Computed values

| Compound | Symmetry | Case | Method | Result | measured |
|---|---|---|---|---|---|
| Ag$_{3}$AsO$_{4}$ | R3c, no. 161 | -1% uniaxial strain along [11-20] | SCAN | theoretical minimum vertical band gap 0.372 eV | unstrained Ag3AsO4 (P-43n): band gap 1.6 eV (powder) |
| Ga2Al6N6AsP | Cm | +2% uniaxial strain along [100] | HSE06 hybrid DFT | theoretical minimum vertical band gap 0.304 eV | - |
| CS2 | Cmce | - | PBE0 | theoretical minimum vertical band gap 4.566 eV | - |
| monoclinic GaTe | C2/m, no. 12 | - | HSE06@PBE | theoretical minimum vertical band gap 1.562 eV | band gap 1.8 eV (layered, 0 K) |
| HgTeSe2 | C2/m | - | sX-LDA | theoretical minimum vertical band gap 0.781 eV | - |
| ordered InSe$_{0.5}$S$_{0.5}$ | P-6m2, no. 187 | - | B3LYP | theoretical minimum vertical band gap 1.603 eV | - |
| NaNCO | R3m, no. 160 | at 8 GPa | HSE06@PBE | theoretical minimum vertical band gap 6.320 eV | - |
| CsPbBr3 | R-3c | - | HSE06 hybrid DFT | theoretical minimum vertical band gap 2.662 eV; structural energy difference relative to the Pnma form 1.69 meV per atom | - |
| C$_{6}$H$_{6}$IP | P2$_{1}$/m, no. 11 | -1.6% uniaxial strain along [010] | rVV10 | theoretical minimum vertical band gap 2.680 eV | - |
| ZrBi$_{3}$CuNa$_{2}$S$_{8}$ | C2/m, no. 12 | - | GGA-PBEsol | theoretical minimum vertical band gap 1.110 eV | - |
| Zr4Pt4SnGeSi2 | Pm | - | rVV10 | theoretical minimum vertical band gap 1.189 eV | - |
| Si | - | - | HSE06@PBE | theoretical minimum vertical band gap 3.287 eV | smallest direct gap 3.43 eV (0 K, at zone centre) |